monoclinic GeP (C2/m): theory against experiment

### Volume
| source | value | notes |
|---|---|---|
| rVV10 | 22.04 Å³/atom | calculated |
| SCAN | 22.49 Å³/atom | calculated |
| DFT-PBE | 24.5 Å³/atom | calculated |
| HSEsol | 21.44 Å³/atom | calculated |
| DFT (LDA) | 19.06 Å³/atom | calculated |
| vdW-DF2 | 24.61 Å³/atom | calculated |
| MACE-MPA-0 (a learned potential that was trained on PBE), at its own relaxed structure and not DFT's | 22.67 Å³/atom | calculated |
| r²SCAN+D3 | 21.21 Å³/atom | calculated |
| DFT-r2SCAN | 22.77 Å³/atom | calculated |
| HSE06+D3 | 19.23 Å³/atom | calculated |
| r²SCAN-L | 22.59 Å³/atom | calculated |
| r²SCANh | 22.9 Å³/atom | calculated |
| DFT-PBEsol | 19.62 Å³/atom | calculated |
| r²SCAN0 | 22.95 Å³/atom | calculated |
| expt. | 20.75 Å³/atom | 90 K, diffraction |

### Band gap
| source | value | notes |
|---|---|---|
| PBEsol-1/2, on the r²SCAN+rVV10 structure | 0.84 eV | calculated |
| derived from G0W0 from r²SCAN | 1.21 eV | calculated |
| DFT-PBE | 1.09 eV | calculated |
| G0W0 from r²SCAN, plus r²SCAN's shift by spin-orbit coupling, on the r²SCAN+rVV10 structure | 1.21 eV | calculated |
| DD-RSH-CAM with spin-orbit coupling, on the r²SCAN+rVV10 structure | 1.12 eV | calculated |
| GW (G0W0 from r²SCAN) | 1.21 eV | calculated |
| PBE0@PBE | 1.57 eV | calculated |
| DFT-HSE06 | 1.11 eV | calculated |
| TASK, on the r²SCAN+rVV10 structure | 1.03 eV | calculated |
| DFT-PBEsol | 0.22 eV | calculated |
| DFT (LDA) | 0.35 eV | calculated |
| LC-ωPBE, on the r²SCAN+rVV10 structure | 5.31 eV | calculated |
| DFT-r2SCAN | 1.08 eV | calculated |
| mBJ, on the r²SCAN+rVV10 structure | 0.99 eV | calculated |
| expt. | 0.9 eV | - |

### Highest zone-center phonon (calculated without LO-TO splitting)
| source | value | notes |
|---|---|---|
| r²SCAN+rVV10 | 378 cm⁻¹ | calculated |
| expt. | 375 cm⁻¹ | single crystal, polarised Raman |

### Formation energy
| source | value | notes |
|---|---|---|
| optB86b-vdW | -0.017 eV/atom | calculated |
| revTPSS | -0.024 eV/atom | calculated |
| LAK | -0.02 eV/atom | calculated |
| MACE-MPA-0 (a learned potential that was trained on PBE), at its own relaxed structure and not DFT's | -0.015 eV/atom | calculated |
| PET-OMATPES (a learned potential that was trained on r²SCAN), at its own relaxed structure and not DFT's | -0.007 eV/atom | calculated |
| DFT-PBE | -0.02 eV/atom | calculated |
| r²SCAN0 | -0.026 eV/atom | calculated |
| r²SCAN+D3 | -0.019 eV/atom | calculated |
| PBE+D3 | -0.018 eV/atom | calculated |
| DFT-r2SCAN | -0.024 eV/atom | calculated |
| DFT (LDA) | -0.016 eV/atom | calculated |
| DFT-PBEsol | -0.018 eV/atom | calculated |
| OFR2 | -0.025 eV/atom | calculated |
| r²SCANh | -0.026 eV/atom | calculated |
| expt. | -21 kJ/mol, or -0.109 eV/atom | formation enthalpy, 298.15 K |
| expt. | -21 kJ/mol, or -0.11 eV/atom | formation enthalpy, 298.15 K |
| expt. | -24.37 kJ/mol, or -0.1263 eV/atom | formation enthalpy, 298 K, dissociation pressure |
| expt. | -24.3 kJ/mol, or -0.126 eV per atom | formation enthalpy, give or take 0.016, relative to white phosphorus, at 298 K, from the dissociation pressure |